Simulation summary

compound  symmetry  case  theory  remark  result  observed
orthorhombic O$_{4}$PbSr$_{3}$  Amm2, orthorhombic  -  rVV10  -  volume 18 Å³ per atom  -
tetragonal HgTi$_{8}$  I4/mmm, tetragonal  -  HSE  -  volume 17 Å³ per atom  -
orthorhombic Ge$_{2}$V  Fddd, orthorhombic  -  AM05  -  DOS near E$_{F}$ (about ±0.2 eV) 0.710 states/eV per atom  -
MgGaBi  F-43m  -  PET-OMat-S (machine-learned potential)  -  Hill-averaged shear modulus G$_{H}$ 9.60 GPa; Young's modulus (Voigt–Reuss–Hill average) 26.59 GPa; C11 69.06 GPa; C12 23.33 GPa; C44 4.88 GPa; ν$_{H}$ 0.385  -
rhombohedral CGe$_{8}$Sn  R3m, rhombohedral  -  GFN1-xTB (tight binding)  -  DOS near E$_{F}$ (about ±0.2 eV) 0.181 states/eV per atom  -
cubic CaIn$_{2}$O$_{4}$  Fd$\bar{3}$m, cubic  -  GGA-PBEsol  -  Hill-averaged shear modulus G$_{H}$ 39.13 GPa; Young's modulus (Voigt–Reuss–Hill average) 106.8 GPa; C11 160.3 GPa; C12 116.6 GPa; C44 57.84 GPa  -
cubic Cu$_{4}$HfZn  F$\bar{4}$3m, cubic  -  MACE-MPA-0 (machine-learned potential)  -  longitudinal acoustic velocity (polycrystalline average) 4.540 km/s; v$_{t}$ (polycrystal) 2.350 km/s; Debye characteristic temperature from elastic data 327.9 K  -
rhombohedral IrNaSe$_{2}$  R$\bar{3}$m, rhombohedral  -  DD-r2SCANH  -  computed E$_{g}$ 1.5 eV  -
Zr3IrGa5  P-62m  -  HSE  -  volume 17 Å³ per atom  -
orthorhombic ordered Hf$_{1.5}$Ti$_{0.5}$CN  Cmmm, orthorhombic  -  DFT-LDA  -  formation energy per atom -1.6 eV/atom  -
monoclinic Br$_{3}$ClH$_{3}$I$_{2}$Li$_{3}$  Cm, monoclinic  +1% biaxial strain in the (001) plane  HSE  -  computed smallest direct gap 5.265 eV  -
SnPb5Te6  P-31m  -  DFT-LDA  -  min. optical phonon freq. at Γ (imag. as negative) 36.25 cm-1  -
rhombohedral IrNi$_{3}$Sc$_{2}$  R$\bar{3}$m, rhombohedral  -  HSE  without LO-TO splitting  ω$_{max}$(Γ) 331 cm-1  -
monoclinic HfN$_{6}$Ti$_{3}$Zr$_{2}$  C2/m, monoclinic  -  GGA-PBEsol  doubtful: it relaxed to a cell whose proportions differ from the given one's by over 8%  DOS near E$_{F}$ (about ±0.4 eV) 0.382 states/eV per atom; Hill-averaged shear modulus G$_{H}$ 172.1 GPa; Young's modulus (Voigt–Reuss–Hill average) 427.8 GPa; maximum zone-centre vibrational frequency of the computational cell 555.3 cm-1; mixing energy relative to HfTiN$_{2}$ and ZrTiN$_{2}$ in the R$\bar{3}$m structure -0.208 meV/atom; ν$_{H}$ 0.243  -
CsRbLi4As2  Pmm2  -  DD-r2SCANH  -  computed E$_{g}$ 1.8 eV  -
rhombohedral ordered HfGa$_{0.5}$Al$_{1.5}$  R$\bar{3}$m, rhombohedral  -  TM  -  formation energy per atom -0.5 eV/atom  -
Sr3Sc2Cu2O5Se2  I4/mmm  -  HSE  -  computed smallest direct gap 2.711 eV  band gap 2.9 eV
tetragonal AlPd$_{8}$  I4/mmm, tetragonal  -  HSE  -  formation energy per atom -0.4 eV/atom  -
zinc-blende CdSe  F-43m  -3% biaxial strain in the (110) plane  PET-OMat-S (machine-learned potential)  -  min. optical phonon freq. at Γ (imag. as negative) 163.1 cm-1  -
tetragonal AuBaGa$_{3}$  I4mm, tetragonal  -  PET-MAD-S 1.6 (machine-learned potential)  -  K$_{0}$ 60 GPa  -
InAlPSb  P2221  -  HSEsol  -  volume 27 Å³ per atom  -
trigonal Mg$_{2}$S$_{5}$TeZn$_{4}$  P3, trigonal  -  SOGGA  doubtful: it includes the strain energy of another functional's geometry  formation energy per atom -0.9 eV/atom  -
CdZn3Se4  R3m  -  PET-OMat-S (machine-learned potential)  -  volume 25 Å³ per atom  -
tetragonal B$_{2}$PtRh  I$\bar{4}$m2, tetragonal  at 1.5 GPa  HSE  -  computed E$_{g}$ 0.0 eV  -